First-principles data

optB86b-vdW gives Hf2NbMn3 (R-3m, #166) a density of electronic states g(E) within roughly 0.2 eV on either side of the Fermi level of 0.945 states/eV per atom, a spin polarisation of the electronic states near the Fermi level of 29.65 % and a largest local magnetic moment (spin contribution) of 0.905 Bohr magnetons.

PBEsol gives cadmium monosulfide (R3m, #160) (at a pressure of 3 GPa) an electron band mass of 0.12 m0. As measured, CdS (P63mc) at ambient pressure has an electron mass of 0.2 m_e (at Γ).

evGW@r²SCAN predicts that CdBeSeTe (R3m) has a computed band gap of 1.70 eV.

PET-OMat-S (machine-learned potential) gives Nb3ZrBi2P2 (P3m1, #156) a formation energy per atom of -0.51 eV per atom.

r²SCAN gives LaHg2Tl (Fm-3m, #225) an avg. Fermi velocity vF of 6.057 10⁵ m/s, a G_Hill of 11.01 GPa, an E_Hill of 30.99 GPa, a stiffness matrix element C11 of 61.10 GPa, a stiffness matrix element C12 of 52.39 GPa and a stiffness matrix element C44 of 20.11 GPa.

r²SCAN gives La2Fe2O3S2 (I4/mmm, #139) (uniaxial strain ε = -2.4% along [110]) a magnetic moment per atom of 0.89 μB per atom.

PBEsol gives CoPtV2Si4 (Pm, #6) an average distance from the V site to its 10 nearest neighbors of 2.603 angstrom.

r²SCAN predicts that Pt4FeZn3 (I4/mmm, #139) has a density of electronic states g(E) within roughly 0.2 eV on either side of the Fermi level of 0.232 states/eV per atom, a spin polarisation of the electronic states near the Fermi level of -17.45 % and a largest local magnetic moment (spin contribution) of 3.413 Bohr magnetons.

HSE06 predicts that Cd4Hg3Se3Te4 (R3m, #160) has a computed band gap of 0.39 eV.

PET-OMat-S (machine-learned potential) gives manganese aluminium boride MAB phase (ε_biax = +2.4% in the (001) plane) a cell volume per atom of 9.4 Å³ per atom. As measured, unstrained Mn2AlB2 (Cmmm) has a volume of 9.35 Å³/atom (diffraction).

PBEsol gives BaRhO6I (P312, #149) (at a pressure of 10 GPa) (remark: doubtful: two programs disagree under PBEsol) a hole effective mass (harmonic mean over directions) of 2.243 m0.

r²SCAN predicts that Ti2PtSe6 (C2/m, #12) (remark: doubtful: it includes the strain energy of another functional's geometry) has a formation energy per atom of -0.97 eV per atom.